Within PET-OMat-S (machine-learned potential), Ga2BAsSb2 (Imm2, #44) is found to have a volume of 24 Å³/atom.

YAlGa2N4 (R3m, #160) was studied in PET-MAD-S 1.6 (machine-learned potential) (remark: without LO-TO splitting), where its highest zone-center phonon equals 720 cm-1.

Within PBE0@PBE, RbPbI2Br (P4/mmm, #123) (at 2 GPa) is found to have a theoretical band gap of 2.3 eV.

HfNbCN (P3m1, #156) was studied in PET-MAD-S 1.6 (machine-learned potential), where its lowest optical phonon at the zone centre (negative if imaginary) equals 156.0 cm⁻¹.

Within LDA, Ge3Si3N8 (Cc, #9) (-1.2% biaxial strain in the (001) plane) is found to have a theoretical smallest direct gap of 3.514 eV.

BeZn3Te4 (P3m1, #156) (+5.4% shear strain between [1-100] and [0001]) was studied in r²SCAN, where its energy relative to the unstrained cell equals 5.712 meV/atom and its shear stress equals 1.250 GPa.

Within r2SCAN+D3(BJ), Al3As2Sb (P3m1, #156) (-1% biaxial strain in the (0001) plane) is found to have a volume of 24 Å³/atom.

Within PBEsol, TaNbN2 (P-6, #174) (-1.5% biaxial strain in the (0001) plane) is found to have a lattice constant a of 5.111 Å, a lattice constant c of 5.834 Å, a density of 11.39 g/cm³, a mean distance to the nearest neighbour of 2.058 Å, a shortest distance from Nb to its first shell of neighbours of 2.021 Å and a longest distance from Nb to its first shell of neighbours of 2.154 Å.

Within PW91, half-Heusler HfPtGe is found to have an elastic constant C44 of 76.10 GPa, a Poisson's ratio (Hill average) of 0.325, a longitudinal speed of sound in a polycrystal of 4.287 km/s, a transverse speed of sound in a polycrystal of 2.185 km/s and an elastic Debye temperature of 269.9 K.

HfZrNb2N4 (Pmmm, #47) (+0.75% biaxial strain in the (100) plane) was studied in MACE-MPA-0 (machine-learned potential), where its volume equals 12 Å³/atom.

Within PBEsol, LuNi2B2C (I4/mmm, #139) (at 4 GPa) is found to have a theoretical band gap of 0.0 eV. Experiment gives LuNi2B2C (I4/mmm) at ambient pressure a band gap of 0 eV (a metal, no gap).

Zr2Co2In (P4/mbm, #127) was studied in PBEsol, where its lattice constant a equals 7.094 Å, its lattice constant c equals 3.261 Å, its density equals 8.400 g/cm³, its mean distance to the nearest neighbour equals 2.630 Å, its shortest distance from Zr to its first shell of neighbours equals 2.626 Å and its longest distance from Zr to its first shell of neighbours equals 2.667 Å. Measurements on it find a = 7.205, c = 3.316 Å (powder, X-ray diffraction).

Within LDA, InB2N3 (C2/m, #12) (remark: doubtful: the gap is so narrow that the bands may be inverted) is found to have an electron effective mass of 0.28 m_e.

Within r²SCAN, Pb2HfTiO6 (R3m, #160) is found to have an electron effective mass of 1.41 m_e.

Within MACE-MPA-0 (machine-learned potential), NiSi2 (I4/mmm, #139) is found to have an energy relative to the fluorite structure of 339.3 meV/atom.

Within LDA, Fe6CoPt5 (P4/mmm) is found to have a density of states within about 0.4 eV of the Fermi level of 0.989 states/eV per atom, a spin polarisation near the Fermi level of -24.23 % and a largest spin moment on one atom of 2.729 μB.

PbGeCSi (P3m1, #156) was studied in PBEsol (remark: without LO-TO splitting), where its highest zone-center phonon equals 731 cm-1.

tetrataenite (NiFe) (+3.6% shear strain between [110] and [001]) was studied in WC, where its magnetic moment equals 1.6 μB/atom. When unstrained Fe0.5Ni0.5 (alloy, Fm-3m) is measured, the saturation moment per atom is 1.69 μB (experimental value quoted from Swartzendruber et al.).

Within MACE-MPA-0 (machine-learned potential), In3Al3N4P2 (P3m1) (at 3 GPa) is found to have a volume of 16 Å³/atom.

Fe4P (Pm-3m, #221) was studied in PBE, where its magnetic moment equals 2.0 μB/atom.

Within PBEsol, RhCo (P-6m2, #187) is found to have a lowest optical phonon at the zone centre (negative if imaginary) of 161.2 cm⁻¹.

Within PET-MAD-S 1.6 (machine-learned potential), SiO2 (Pna21, #33) (+3% biaxial strain in the (001) plane) is found to have an energy relative to the unstrained cell of 4.096 meV/atom and a mean in-plane stress, positive in tension of 1.439 GPa.

Within LDA, Ba3Ru2O7 (I4/mmm) (remark: doubtful: it includes the strain energy of another functional's geometry) is found to have a formation energy of -2.5 eV/atom.

Within r²SCAN, InBPAs (P3m1, #156) (+1.6% biaxial strain in the (10-10) plane) is found to have a density of states within about 0.2 eV of the Fermi level of 0.045 states/eV per atom.